Calculated properties

We ran rev-vdW-DF2 on La₂PbHfO₆ [R3̄, #148] (under an applied pressure of 1.5 GPa) and found that its calculated band gap is 2.32 eV. We ran PBEsol on rutile vanadium dioxide (under uniaxial strain of -1.5% in the [001] direction, other dimensions fixed) and found that its calculated band gap is 0.00 eV. Experiment gives unstrained VO2 (monoclinic M1, P21/c) a band gap of 0.7 eV (approximate, insulating phase below 68 C). We ran PBE on inverse Heusler Mn₂CoAl (biaxially strained by +2.4% in the (001) plane, cell otherwise fixed) (remark: doubtful) and found that its calculated band gap is 0.00 eV. We ran PBE0 on Al₃As₂Sb [P3m1, #156] (fixed Ga₃As₂Sb cell) and found that its calculated band gap is 2.05 eV. When a 2D slab of In₂GaAlSe₆ is calculated with HSE06, the calculated band gap is 1.99 eV. When SrMgSe2 [P4/mmm] is calculated with r2SCAN, the calculated band gap is 1.54 eV. When Sr₂RuTaO₆ [P4/mmm, #123] is calculated with PBE, the calculated band gap is 0.00 eV. When HZO (HfZrO₄) [P4̄m2, #115] (ε_[001] = +1%, uniaxial) is calculated with PBEsol, the calculated band gap is 4.36 eV. When Pb₂SeTe [P4/mmm, #123] is calculated with PBEsol, the calculated band gap is 0.00 eV. Experiment gives PbSe0.5Te0.5 (alloy, Fm-3m) a band gap of 0.3 eV (300 K, optical gap). When magnesium thioaluminate (MgAl₂S₄) [Fd3̄m, #227] (+0.5% (001) biaxial strain) is calculated with HSE06, the calculated band gap is 3.46 eV. Experimentally, unstrained MgAl2S4 (Pnma) has a band gap of 4.33 eV (single crystal, 13 K, optical absorption). When InPO₃ [R3m, #160] (ε_[112̄0] = +1.5%, uniaxial) is calculated with optB88-vdW, the calculated band gap is 0.84 eV. When TaMo₂ [I4/mmm, #139] is calculated with r2SCAN, the calculated band gap is 0.00 eV. When indium fluoride (InF₃) [P3̄m1, #164] (under an applied pressure of 12 GPa) is calculated with PBEsol, the calculated band gap is 3.61 eV. In experiments on InF3 (R-3c) at ambient pressure, the band gap is 8.2 eV. We ran PBE+D3(BJ) on w-boron nitride (ε_[0001] = +1%, uniaxial) and found that its calculated band gap is 5.16 eV. Measurements on unstrained BN (phase not stated) find a band gap of 6.0 eV. When zinc oxide (ZnO) [P4₂/mnm, #136] is calculated with PBE0@PBE, the calculated band gap is 3.23 eV. As measured, ZnO (hexagonal) has a band gap of 3.3 eV (298 K, direct, approximate). When Bi₂InGaO₆ [P6̄m2, #187] is calculated with GW (G₀W₀@PBE), the calculated band gap is 2.05 eV. When Ti₂CN [Cmmm, #65] (strained +3% in shear between [100] and [010]) is calculated with LDA, the calculated band gap is 0.00 eV. We ran rSCAN on ScAlN2 [P3m1] (at 16 GPa) and found that its calculated band gap is 2.17 eV. We ran PBE on TiW₄ [C2/m, #12] (ε_[010] = -1.5%, uniaxial) and found that its calculated band gap is 0.00 eV. When GaAlNP [P3m1, #156] (under an applied pressure of 1.5 GPa) is calculated with PBEsol0 (remark: doubtful: the run may have ended in a false, metastable or unconverged electronic or spin state), the calculated band gap is 0.80 eV. We ran HSE06@PBE on lithium niobate (LiNbO₃) [C2/m, #12] (+2% (001) biaxial strain) and found that its calculated band gap is 5.52 eV. Experimentally, unstrained LiNbO3 (R3c) has a band gap of 3.76 eV (powder, diffuse reflectance). We ran r2SCAN on trigonal Te [P3121] (-1% biaxial strain in the (0001) plane) and found that its calculated band gap is 0.47 eV. As measured, unstrained Te (P3121) has a band gap of 0.33 eV (298 K). We ran HSE06@PBE on zinc blende ZnS [F4̄3m, #216] and found that its calculated band gap is 3.55 eV. When it is measured, the band gap is 3.6 eV (sphalerite). When Al₂CS [R3m, #160] is calculated with WC, the calculated band gap is 0.85 eV. We ran PBEsol on Na6S5O [P3] (-1% uniaxial strain along [1-100]) and found that its calculated band gap is 0.87 eV. We ran PBE+SOC on MoReSe₄ [P6̄m2, #187] and found that its calculated band gap is 0.00 eV. When AgBiAsI [Pmc21] is calculated with PBE, the calculated band gap is 0.00 eV. We ran PBE+D3(BJ) on Mo₃SnS₄Se₄ [Pmm2, #25] (-0.75% (010) biaxial strain) and found that its calculated band gap is 0.00 eV. When HfTa2C3 [P21/m] is calculated with PBE, the calculated band gap is 0.00 eV. When CoMo [R-3m] is calculated with WC (remark: not the ground state), the calculated band gap is 0.00 eV. When Sr2HfRuO6 [C2/m] (+1.5% biaxial strain in the (001) plane) is calculated with PBEsol, the calculated band gap is 0.00 eV. When dimolybdenum nitride (Mo₂N) [R3̄m, #166] (ε_[0001] = -0.75%, uniaxial) is calculated with LDA, the calculated band gap is 0.00 eV. In experiments on unstrained Mo2N (phase not stated), the band gap is 0 eV (a metal, no gap).